DFT results

formula	symmetry	method	average volume per atom [Å3/atom]	measured
SrLa₂Sn₂	P4/mbm, no. 127	r2SCAN	34.6	-
Zr₂TiFe₂Cu	I4/mmm, no. 139	LDA	14.4	-
InGa2BAs4	Cm	PBEsol	21.6	-
BaGaAlTe₄	P4/nbm, no. 125	HSE06	35.5	-
tausonite (SrTiO₃)	-	PBEsol	11.8	volume 11.91 Å³/atom (diffraction)
LaY₃S₆	P2₁/m, no. 11	HSE06	23.8	-
Nb₂VSi₂	P4/mbm, no. 127	PET-OMat-S (machine-learned potential)	15.2	-
LaAu2	Imma	PBEsol	22.9	-
CoPt₂Ni₃	Cm, no. 8	MACE-MPA-0 (machine-learned potential)	12.8	-
MnRhCoSi	F-43m, no. 216	PBEsol	11.9	-
MgRuRhSi	F-43m, no. 216	PBEsol	13.0	-
CdAl4Sb4Se	Cm	PBEsol	29.1	-